Hf2 O6 Zr1 (I4/mmm, no. 139), at 12 gigapascals
functional: SevenNet-l3i5 (machine-learned potential)
volume: 10.6 Å³ per atom

B6 Ta1 W2 (P6/mmm, no. 191)
functional: MACE-MPA-0 (machine-learned potential)
volume: 8.9 Å³ per atom

Ca1 S1 Sr1 Te1 (R3m, no. 160), -1% axial strain in the [0001] direction
functional: GGA-PBE
energy relative to the unstrained cell: 0.610 meV/atom
uniaxial stress, positive in tension: -0.556 GPa

In2Ga3Al3N8 (Pm)
functional: LDA
mean electron mass: 0.19 electron masses

Er1 Fe12 Nd1 P7 (P-6, no. 174)
functional: GGA-PBE
lattice constant a: 8.979 Å
lattice constant c: 3.658 Å

2H-silicon carbide, (11-20)-plane biaxial strain: -2%
functional: HSE06@PBE
calculated band gap: 3.17 eV
measured: unstrained SiC (2H, P63mc): band gap = 3.2 eV

Cd1 Hf1 Rb2 Se4 (P-6m2, no. 187)
functional: PET-OMat-S (machine-learned potential)
volume: 35.8 Å³ per atom

titanium monosulfide (P-6m2, no. 187)
functional: AM05
remark: doubtful
density of states within about 0.2 eV of the Fermi level: 0.179 states/eV per atom

Cs1 Mn1 O3 Rb1 (Cmce, no. 64)
functional: PBE+U
energy of formation: -1.77 eV per atom

MgPbN2 (R-3m)
functional: WC
volume: 12.8 Å³ per atom

C2 Si1 Ta1 (P3m1, no. 156), (0001)-plane biaxial strain: +0.5%
functional: AM05
energy relative to the unstrained cell: 0.753 meV/atom
mean in-plane stress, positive in tension: 2.095 GPa

NiAl2 (I4/mmm), +6.75% shear strain between [001] and [100]
functional: PW91
lowest optical phonon at the zone centre (negative if imaginary): 162.3 cm⁻¹

anti-Ruddlesden-Popper Ca4Sb2O (I4/mmm), -2% biaxial strain in the (001) plane
functional: WC
calculated band gap: 0.78 eV

PtB (P63/mmc), on the lattice of LiB
functional: r²SCAN
density of states within about 0.2 eV of the Fermi level: 0.337 states/eV per atom
mean Fermi velocity: 6.816 10⁵ m/s

Al1 C2 Hf1 (R-3m, no. 166), +2% (0001) biaxial strain, out-of-plane dimension fixed
functional: optB88-vdW
density of states within about 0.2 eV of the Fermi level: 0.533 states/eV per atom
mean Fermi velocity: 4.495 10⁵ m/s

ordered In0.5Ga0.5N (P3m1, no. 156)
functional: GGA-PBE
lowest optical phonon at the zone centre (negative if imaginary): 105.5 cm⁻¹

CaF2-type cobalt disilicide, +1.6% (001) biaxial strain, out-of-plane dimension fixed
functional: PET-MAD-S 1.6 (machine-learned potential)
energy relative to the unstrained cell: 6.463 meV/atom
mean in-plane stress, positive in tension: 5.131 GPa

titanium dioxide (Pnma, no. 62)
functional: GGA-PBE
energy of formation: -3.02 eV per atom
measured: TiO2 (rutile, P42/mnm): formation enthalpy = -945 kJ/mol (298 K)

In3GaN4 (Pm), +4.5% shear strain between [001] and [010]
functional: WC
calculated band gap: 0.00 eV

WMoS2Se2 (Pm), -1% biaxial strain in the (001) plane
functional: PET-OMAD-S+D3(BJ) (machine-learned potential)
volume: 17.3 Å³ per atom

F1 Ga1 H2 (P4/mmm, no. 123)
functional: GGA-PBE
density of states within about 0.2 eV of the Fermi level: 0.062 states/eV per atom
shear modulus (Hill average): 41.15 GPa
Young's modulus (Hill average): 102.2 GPa
elastic constant C11: 139.6 GPa
elastic constant C12: 14.22 GPa
elastic constant C13: 10.07 GPa

LiBiO2 (P4mm)
functional: LDA
volume: 13.1 Å³ per atom
measured: LiBiO2 (Ibam): volume = 14.51 Å³/atom (diffraction)

Bi1 Ge1 S7 Sb3 (P3m1, no. 156)
functional: GGA-PBE
mean electron mass: 0.21 electron masses

MoReS2Te2 (P3m1), +0.5% biaxial strain in the (0001) plane
functional: PBE+D3(BJ)
lattice constant a: 3.299 Å
lattice constant c: 25.84 Å
density: 8.202 g/cm³
mean distance to the nearest neighbour: 2.533 Å
shortest distance from Mo to its first shell of neighbours: 2.434 Å
longest distance from Mo to its first shell of neighbours: 2.691 Å

Al1 O6 Y3 (Cm, no. 8)
functional: GGA-PBE
mean electron mass: 0.50 electron masses

H3 O9 P3 Sc2 (P63/m, no. 176), (0001)-plane biaxial strain: +2.4%
functional: GGA-PBE
energy relative to the unstrained cell: 1.706 meV/atom
mean in-plane stress, positive in tension: 0.800 GPa

hafnium (Fm-3m, no. 225)
functional: MACE-MPA-0 (machine-learned potential)
volume: 22.2 Å³ per atom
measured: Hf (P63/mmc): volume = 22.35 Å³/atom (diffraction)

Nb1 Si6 W2 (C222, no. 21)
functional: GGA-PBEsol
volume: 13.6 Å³ per atom

Cu3Au-type ScIr3, in the unit cell of ScPt3
functional: GGA-PBEsol
mean distance to the nearest neighbour: 2.791 Å
mean distance from the Ir site to its 12 nearest neighbours: 2.791 Å

Bi1 Co1 Te1 (P2/m, no. 10), +2.4% axial strain in the [100] direction
functional: GGA-PBE
longest distance from Bi to its first shell of neighbours: 2.674 Å
mean transverse strain: -0.740 %

delta-niobium nitride
functional: GGA-PBEsol
volume: 10.5 Å³ per atom
measured: volume = 10.47 Å³/atom (diffraction)

Al3 Cu2 (Immm, no. 71), +1.6% axial strain in the [100] direction
functional: EAM (force field)
volume: 13.3 Å³ per atom